First-principles data

Within vdW-DF-cx, TmPO4 (space group I41/amd) is found to have a shear modulus (isotropic average) of 72.1 GPa, a Young's modulus (isotropic average) of 188 GPa, an isotropic Poisson's ratio of 0.304, a C11 of 304 GPa, a C12 of 33.4 GPa and a C13 of 102 GPa. Measurements on it find a Young's modulus of 162 GPa (polycrystal, 98% dense) and a Poisson's ratio of 0.303 (polycrystal, 98% dense).

delafossite cuprous chromite was studied in RPBE, where its shear modulus (isotropic average) equals 51.8 GPa, its Young's modulus (isotropic average) equals 138 GPa, its isotropic Poisson's ratio equals 0.334, its C11 equals 189 GPa, its C12 equals 63.3 GPa and its C13 equals 116 GPa. When it is measured, the C11 is 242 GPa (experimental value quoted from Aktas et al.).

Within DFT (r2SCAN), perovskite potassium nickel trifluoride is found to have a shear modulus (isotropic average) of 47.6 GPa, a Young's modulus (isotropic average) of 122 GPa, an isotropic Poisson's ratio of 0.277, a C11 of 176 GPa, a C12 of 48.5 GPa and a C13 of 48.5 GPa. When KNiF3 (Pm-3m) is measured, the shear modulus is 45.6 GPa (perovskite, 298 K, Hill average of measured single-crystal constants, ultrasonic pulse) and the Poisson's ratio is 0.273 (cubic perovskite, 298 K, Hill average of measured single-crystal elastic constants, ultrasonic pulse).

Within DFT-LDA, copper (Cu) is found to have a shear modulus (isotropic average) of 64.4 GPa, a Young's modulus (isotropic average) of 173 GPa, an isotropic Poisson's ratio of 0.348, a C11 of 234 GPa, a C12 of 168 GPa and a C13 of 168 GPa. As measured, it has a shear modulus of 44.1 GPa (fcc, polycrystal, annealed bar), a Young's modulus of 117 GPa (bulk material), a Poisson's ratio of 0.35 (fcc), a C11 of 168.4 GPa (single crystal, 300 K, adiabatic) and a C12 of 122.5 GPa (fcc, single crystal, listed beside 0 K calculations).

Within DFT-LDA, 1T-titanium diselenide (space group #164) is found to have a shear modulus (isotropic average) of 32.5 GPa, a Young's modulus (isotropic average) of 80.0 GPa, an isotropic Poisson's ratio of 0.228, a C11 of 127 GPa, a C12 of 30.0 GPa and a C13 of 21.6 GPa. In the lab, it shows a C11 of 120 GPa (trigonal, single crystal, inelastic neutron scattering) and a C12 of 42 GPa.

Within PBE+D3, Ca3Cr2Si3O12 (space group Ia-3d) is found to have a shear modulus (isotropic average) of 88.0 GPa, a Young's modulus (isotropic average) of 221 GPa, an isotropic Poisson's ratio of 0.257, a C11 of 289 GPa, a C12 of 82.7 GPa and a C13 of 82.7 GPa. When Ca3Cr2Si3O12 (Ia-3d) is measured, the shear modulus is 92 GPa (uvarovite garnet), the C11 is 304 GPa (uvarovite, garnet, single crystal, 298 K) and the C12 is 91 GPa (uvarovite, garnet, single crystal, 298 K).

Within DFT-LDA, calcium iridate (CaIrO3) (space group #63) is found to have a shear modulus (isotropic average) of 76.8 GPa, a Young's modulus (isotropic average) of 203 GPa, an isotropic Poisson's ratio of 0.324, a C11 of 412 GPa, a C12 of 114 GPa and a C13 of 91.7 GPa.

Re2P (rhenium phosphide) (space group #62) was studied in DFT (PBE), where its shear modulus (isotropic average) equals 185 GPa, its Young's modulus (isotropic average) equals 460 GPa, its isotropic Poisson's ratio equals 0.244, its C11 equals 632 GPa, its C12 equals 203 GPa and its C13 equals 188 GPa.